Compound & Symmetry & Case & Theory & Remark & Result & measured \\
\hline
hexagonal CrSi2 & - & uniaxial strain ∥ [11-20]: +4.5% & PBEsol & - & volume 11.9 Å³ per atom & unstrained CrSi2 (P6422): volume 12.02 Å³/atom (diffraction) \\
Pt3O8 & R-3, no. 148 & - & r2SCAN & - & volume 10.6 Å³ per atom & - \\
La2InGaO6 & R-3, no. 148 & - & PBEsol & - & mean electron effective mass 0.52 electron masses & - \\
K2CrH5 & P4/mmm, no. 123 & - & LDA & not the ground state; doubtful: it includes the strain energy of another functional's geometry & formation energy -0.16 eV per atom & - \\